Simulation summary

r²SCAN predicts that Ge₃Si₁₁ (space group R3m, #160) has a volume of 21 Å³/atom.
r²SCAN gives Ir₂In₃ (space group P3̄m1, #164) an average DOS within approximately ±0.2 eV of the Fermi level of 0.570 states/eV per atom, an unscreened plasma energy averaged over polarisation directions of 5.418 eV, an intraband plasma frequency ωp (E ∥ ab) of 5.932 eV, an intraband plasma energy for polarisation parallel to the c axis of 4.208 eV, a (ρλ)_avg over directions of 10.64 10⁻¹⁶ Ω m² and a resistivity–mean free path product in the basal plane of 8.943 10⁻¹⁶ Ω m².
PET-OMat-S (machine-learned potential) gives TaMnIr₂ (space group I4̄m2, #119) (remark: not the ground state) an elastic stiffness constant C44 of 132.7 GPa, a Poisson's ratio (Voigt–Reuss–Hill average) of 0.280, a longitudinal acoustic velocity (polycrystalline average) of 4.587 km s⁻¹, a shear sound speed (polycrystalline) of 2.535 km s⁻¹ and an elastic-constant Debye temperature TD of 341.9 K.
r2SCAN+D3(BJ)-ATM gives YScAl2N4 (space group C2/m) (remark: without LO-TO splitting) an ω_max(Γ) of 693 cm^-1.
LDA predicts that NiGaSb (space group R-3m) (remark: doubtful: it includes the strain energy of another functional's geometry) has an E_f of -0.2 eV/atom.
MS-B86bl predicts that YNbO₄ (space group P2/c, #13) has an average electron effective mass of 2.00 m0.
LDA gives YCuZn (space group C2/m) an average DOS within approximately ±0.2 eV of the Fermi level of 0.686 states/eV per atom.
GGA-PBEsol gives α-Zn₂V₂O₇ ((001) in-plane biaxial strain of +2%) a volume of 14 Å³/atom. When unstrained Zn2V2O7 (C2/m) is measured, the volume is 12.71 Å³/atom (diffraction).
BLYP gives Sb₂S₅ (space group Fdd2, #43) a volume of 41 Å³/atom.
GW (G₀W₀@r2SCAN) gives SnPb₂SiO₈ (space group Cmmm, #65) a calculated minimum direct band gap of 0.581 eV.
r²SCAN gives LaAg₂Al₂ (space group I4/mmm, #139) (at 6 GPa) a lowest q = 0 optical phonon frequency ν_opt (minus sign if imaginary) of 72.29 cm^-1.
HSE gives Li₂CdSnBr₆ (space group R3, #146) ((101̄0) in-plane biaxial strain of -1.5%) a volume of 27 Å³/atom.
HSE predicts that Cs₂AgBr (space group P4/mmm, #123) has an E_f of -0.9 eV/atom.
GGA-PBEsol predicts that AuPt₂Sn (space group P4/mmm, #123) has an E_f of -0.2 eV/atom.
LDA gives GaSbTeO6 (space group P312) (remark: doubtful: it relaxed to a cell whose proportions differ from the given one's by over 8%) an E_f of -1.3 eV/atom.
HSE gives Al₂BAs₃ (space group I4̄m2, #119) (at 8 GPa) a calculated Eg of 1.4 eV.